{"compound": "Cs2RbKCd4P4", "space_group": "No. 12", "system": "biaxially strained by -2% in the (010) plane", "method": "PBEsol", "reciprocal of the direction-averaged inverse hole effective mass [mₑ]": 0.082, "strain-induced change in total energy [meV per atom]": 5.457, "average of the two in-plane principal stresses (tension taken as positive) [GPa]": -1.378}
{"compound": "Hg4P6N12O", "space_group": "No. 217", "method": "PET-OMat-S (machine-learned potential)", "shear modulus (VRH average) [GPa]": 62.22, "isotropic Young's modulus in the Voigt–Reuss–Hill (VRH) scheme [GPa]": 163.8, "c11 [GPa]": 218.4, "c12 [GPa]": 113.7, "c44 [GPa]": 69.85, "Hill-averaged Poisson ratio": 0.316}
{"compound": "Mg2CdZnTe4", "space_group": "No. 121", "system": "biaxially strained by -1% in the (001) plane", "method": "HSE06", "out-of-plane strain normal to (001) [%]": 1.240}
{"compound": "CdTe (cadmium telluride)", "system": "+3% shear, axes [001] and [110]", "method": "MS0", "strain-induced change in total energy [meV per atom]": 2.031, "σ_shear [GPa]": 0.632}
{"compound": "PuSe2 (plutonium diselenide)", "space_group": "No. 129", "system": "biaxially strained by +1.5% in the (001) plane", "method": "MACE-MPA-0 (machine-learned potential)", "cell volume per atom [Å3/atom]": 23.5}
{"compound": "Ge3Sn4C3", "space_group": "No. 160", "system": "under an applied pressure of 2.5 GPa", "method": "BEEF-vdW", "density of states within about 0.2 eV of the Fermi energy [states/eV per atom]": 0.304}
{"compound": "Hf2Ti2Ge3", "space_group": "No. 12", "method": "r2SCAN", "⟨dNN⟩ (Ge site, 6-fold coordination) [Å]": 2.688}
{"compound": "TaSi5CGe5", "space_group": "P3m1", "method": "PET-OMAD-S (machine-learned potential)", "shear modulus (VRH average) [GPa]": 33.56, "isotropic Young's modulus in the Voigt–Reuss–Hill (VRH) scheme [GPa]": 88.91, "c11 [GPa]": 116.6, "c12 [GPa]": 46.39, "c13 [GPa]": 67.32, "c33 [GPa]": 204.2}
{"compound": "CClN", "space_group": "No. 59", "system": "under an applied pressure of 4.5 GPa", "method": "PBEsol+D3(BJ)", "remark": "without LO-TO splitting", "ω_max(Γ) [cm⁻¹]": 2229, "expt.": "CClN (Pmmn) at ambient pressure: highest zone-centre phonon = 2210 cm⁻¹ (polycrystal, 78 K, Raman)"}
{"compound": "Cd4As3P5", "space_group": "No. 1", "method": "optB88-vdW", "remark": "doubtful: it includes the strain energy of another functional's geometry", "formation energy from the elements [eV atom⁻¹]": -0.06}
{"compound": "Nb3Au", "space_group": "No. 129", "method": "PET-OMat-S (machine-learned potential)", "cell volume per atom [Å3/atom]": 18.2, "expt.": "Nb3Au (Pm-3n): volume = 17.73 Å³/atom (diffraction)"}
{"compound": "Cs4Li2PBi", "space_group": "No. 38", "method": "WC", "average electron effective mass [mₑ]": 0.17}
{"compound": "Sr2CoWO6 (strontium cobalt tungstate)", "space_group": "No. 225", "system": "+1.6% (001) biaxial strain, out-of-plane dimension fixed", "method": "PBEsol", "net magnetic moment μ [μB per atom]": 0.30}
{"compound": "ZrMo2Se8", "space_group": "No. 164", "method": "mTASK", "average electron effective mass [mₑ]": 0.64}
{"compound": "Ga2Al4P5As", "space_group": "P3m1", "system": "-1.5% biaxial strain in the (0001) plane", "method": "r2SCAN", "photon energy at which the absorption coefficient reaches 10 μm⁻¹ [eV]": 3.328, "R at 589 nm [%]": 27.04, "index of refraction at 589 nm": 3.167, "k at 589 nm": 0.000, "index of refraction at 193 nm": 1.692, "k at 193 nm": 3.027}
{"compound": "Ge2SnSSe5", "space_group": "No. 8", "method": "SCAN+rVV10", "formation energy from the elements [eV atom⁻¹]": -0.22}
{"compound": "TaNiGa", "space_group": "No. 63", "system": "biaxially strained by -3% in the (010) plane", "method": "PBEsol+DMFT", "largest paramagnetic-state d-shell local moment at long times [Bohr magnetons]": 0.052, "largest instantaneous d-electron local moment [Bohr magnetons]": 1.012, "quasiparticle mass renormalisation": 1.150}
{"compound": "NaInHfF6", "space_group": "No. 149", "system": "+3% (10-10) biaxial strain, out-of-plane dimension fixed", "method": "BLYP", "average electron effective mass [mₑ]": 0.77}
{"compound": "Cs2KVF7", "space_group": "P4/mbm", "method": "r2SCAN", "net magnetic moment μ [μB per atom]": 0.09}
{"compound": "C2N2S3", "space_group": "No. 62", "method": "HSE06+D3", "calculated energy gap [eV]": 3.94}
{"compound": "Co2Pd2Cu3", "space_group": "No. 44", "system": "uniaxial [100] strain of -1%", "method": "PBEsol", "a [Å]": 2.589, "b lattice parameter [Å]": 3.616, "lattice constant c [Å]": 18.10, "density [g/cm³]": 10.22, "mean nearest-neighbor separation [Å]": 2.529, "minimum distance from Pd to its nearest neighbors [Å]": 2.546}
{"compound": "Bi6O8S", "space_group": "No. 148", "method": "PBEsol+D3(BJ)", "remark": "doubtful: it includes the strain energy of another functional's geometry", "formation energy from the elements [eV atom⁻¹]": -1.14}
{"compound": "alpha-TiPt", "system": "+2% (100) biaxial strain, out-of-plane dimension fixed", "method": "MEAM (force field)", "strain-induced change in total energy [meV per atom]": 17.34, "average of the two in-plane principal stresses (tension taken as positive) [GPa]": 8.301}
{"compound": "Rb2CrCl2Br2", "space_group": "No. 139", "system": "with the lattice vectors of Rb2MgCl2Br2", "method": "SevenNet-l3i5 (machine-learned potential)", "shear modulus (VRH average) [GPa]": 3.91, "isotropic Young's modulus in the Voigt–Reuss–Hill (VRH) scheme [GPa]": 10.67, "c11 [GPa]": 22.76, "c12 [GPa]": 13.98, "c13 [GPa]": 6.95, "c33 [GPa]": 18.55}
{"compound": "MnCo2Pb", "space_group": "No. 225", "method": "OFR2", "formation energy from the elements [eV atom⁻¹]": 0.19}
{"compound": "La2MnCuSi4", "space_group": "Amm2", "method": "PET-OMat-S (machine-learned potential)", "cell volume per atom [Å3/atom]": 19.0}
{"compound": "Cd3MgZn2Se5Te", "space_group": "No. 8", "system": "+1.5% shear, axes [100] and [010]", "method": "HSE06", "mean nearest-neighbor separation [Å]": 2.549, "minimum distance from Cd to its nearest neighbors [Å]": 2.638, "distance from Cd to its farthest first-shell neighbor [Å]": 2.819}
{"compound": "Ta4Fe5Ge", "space_group": "No. 123", "method": "MACE-MPA-0 (machine-learned potential)", "bulk modulus B [GPa]": 185}
{"compound": "MgC2 (magnesium acetylide)", "space_group": "No. 136", "system": "biaxially strained by +0.8% in the (001) plane", "method": "HSE06", "photon energy at which the absorption coefficient reaches 10 μm⁻¹ [eV]": 5.814, "R at 589 nm [%]": 11.39, "index of refraction at 589 nm": 2.019, "k at 589 nm": 0.000, "index of refraction at 193 nm": 2.871, "k at 193 nm": 1.181}
{"compound": "C6H10INO2", "space_group": "No. 2", "system": "under an applied pressure of 8 GPa", "method": "HSE06+D3(BJ)", "calculated Eg^dir [eV]": 5.038, "reciprocal of the direction-averaged inverse hole effective mass [mₑ]": 1.758}
{"compound": "InAu2Bi", "space_group": "No. 2", "method": "LDA", "density of states within about 0.4 eV of the Fermi energy [states/eV per atom]": 0.347}
{"compound": "SrLaO4", "space_group": "C2/m", "system": "C2/m order with 54% unlike pairs", "method": "HSE06", "calculated energy gap [eV]": 0.00}